Simulation summary

Crystal; Symmetry; System; experiment; Theory; Remark; Result
In₃Ni₂; P3̄m1; -; volume = 17.65 Å³/atom (diffraction); LDA; -; volume per atom 16.8 Å3/atom
Na2ReBr6; -; sheet; -; PBEsol; -; theoretical energy gap 1.05 eV
Chevrel-phase Mo₆S₈Sn; -; Br incorporated on the S sublattice (Br_{S}) (3-fold site), 1 out of 16; -; PBEsol; doubtful; N(E) within ~0.4 eV of E_F 0.411 states/eV per atom
BeSiZr; P6₃/mmc; (112̄0)-oriented surface, d_slab = 9.3 Å; -; HSE06; -; workfunction 4.51 eV
AlInN₃Sc; P3m1; (112̄0)-oriented surface, d_slab = 4.7 Å; -; SevenNet-0+D3(BJ) (machine-learned potential); -; surface energy σ 2.38 J/m²
ordered Sn₀.₅Ge₀.₅N; Ima2; (010)-oriented surface, d_slab = 7.7 Å; -; optB88-vdW; -; theoretical energy gap 0.98 eV
K₃NaO₈SeTe; P3m1; -; -; LDA; doubtful: it includes the strain energy of another functional's geometry; energy relative to the composition-weighted average of K₃NaSe₂O₈ and K₃NaTe₂O₈ in their P3̄m1 forms 5.358 meV/atom
Zn2SiO4; Pbam; (010) surface, 9.4 Å film; bulk Zn2SiO4 (willemite, R-3): band gap = 5.4 eV; PBEsol; -; theoretical energy gap 2.02 eV
K2TiWO6; Amm2; Cl substituting for O (next to 1 W), 1 in 18; -; PBEsol; -; substitutional energy 1.91 eV
N₃Nb₂Ta; R32; -; -; r2SCAN; -; volume per atom 10.8 Å3/atom
CHf₄N₂; I4/mmm; (100)-oriented surface, d_slab = 4.5 Å; -; r2SCAN; -; workfunction 2.81 eV
ordered Ta₀.₅Nb₀.₅Co₂; F4̄3m; Hf incorporated on the Ta sublattice (Hf_{Ta}), 1 out of 4; -; PBE; doubtful: it includes the strain energy of another functional's geometry; substitutional energy -0.44 eV
ordered Hf₀.₅Zr₀.₂₅Ti₀.₂₅O₂; I4̄2m; neutral O vacancy (V_{O}) (4-fold site), vs. pure elements, 24 atoms/cell; -; MACE-MPA-0+D3(BJ) (machine-learned potential); -; E_f 5.40 eV
PdPtTe2Se2; P3m1; neutral Te vacancy (next to 3 Pd), 24-atom cell, from the pure elements; -; PBE; doubtful: it includes the strain energy of another functional's geometry; E_f 0.92 eV
L12 Pt₃V; -; (111)-oriented surface, d_slab = 6.7 Å; -; PBE; doubtful: it includes the strain energy of another functional's geometry; surface energy σ 1.89 J/m²
rock-salt GaN; Fm-3m; -; GaN (P63mc): band gap = 3.4 eV (bulk); HSE06@PBE; -; theoretical energy gap 1.67 eV
ordered Ga₀.₅Al₀.₅N; P3m1; (112̄0)-oriented surface, d_slab = 6.3 Å; -; HSE06@PBE; -; ionization potential 6.73 eV
ordered Zn₀.₅Cd₀.₅O; P4̄m2; -; -; vdW-DF; -; volume per atom 15.1 Å3/atom
LiH2OBr; Cmcm; Se substituting for Br, 1 in 8; -; PBE+D3(BJ); -; "theoretical widest gap in the density of states around E_F 3.533 eV; theoretical HOMO-LUMO gap 0.000 eV"
HfSnO4; P21/c; (010) surface, 4.8 Å film; -; PBEsol; -; theoretical minimum vertical band gap 2.368 eV
TiO2; P3121; -; TiO2 (rutile, P42/mnm): formation enthalpy = -912.7 kJ/mol (298 K); PBEsol; -; ΔH_f -3.04 eV atom⁻¹
ordered W₀.₅Mo₀.₅S₁.₅Se₀.₅; Pm; Br incorporated on the Se sublattice (Br_{Se}) (next to 2 Mo and 1 W), 1 out of 4; -; PET-OMAD-S+D3(BJ) (machine-learned potential); -; substitutional energy 0.41 eV
SnSiGe2; I-42d; (110) surface, 4.2 Å film, hydrogen-capped; -; LDA; -; ionization potential 5.09 eV
ordered GaSe₀.₂₅S₀.₇₅; Cm; atomically thin sheet, 1-layer; -; r²SCAN+D3(BJ); doubtful; ionization potential 6.37 eV
ordered CdS₀.₆Se₀.₄; Cm; neutral Cd-on-Se antisite defect (Cd_{Se}) (site 1 of 2), supercell of 30 atoms; -; PBEsol+D3(BJ); -; maximum atom-resolved spin moment 0.000 μ_B
SnGeBi4Te8; C2/m; -; -; HSE06; -; theoretical minimum vertical band gap 0.769 eV
AlIn₂Sb₃; P3m1; (112̄0)-oriented surface, d_slab = 9.1 Å; -; LDA; doubtful: it includes the strain energy of another functional's geometry; surface energy σ 0.57 J/m²
CGe₂Si₃; Cm; neutral Si vacancy (V_{Si}) (site 3 of 6), vs. pure elements, 36 atoms/cell; -; PBE; -; E_f 1.26 eV
CHf₂N₂Ti; Imm2; (010)-oriented surface, d_slab = 4.5 Å; -; PBE; -; workfunction 2.63 eV
2H-S₂Sn; P3̄m1; atomically thin sheet, 4L; -; PBE+D3(BJ); -; "average nearest-neighbor distance ⟨d_NN⟩ 2.583 Å; out-of-plane distance between the outermost atoms 20.41 Å; average spacing between adjacent layers 5.814 Å"
Fe₂MnNi₃; Pmmm; -; -; PET-OMat-S (machine-learned potential); -; volume per atom 11.4 Å3/atom
rock-salt NZr; -; -; bulk modulus = 248 GPa; PBEsol; -; bulk elastic modulus 270 GPa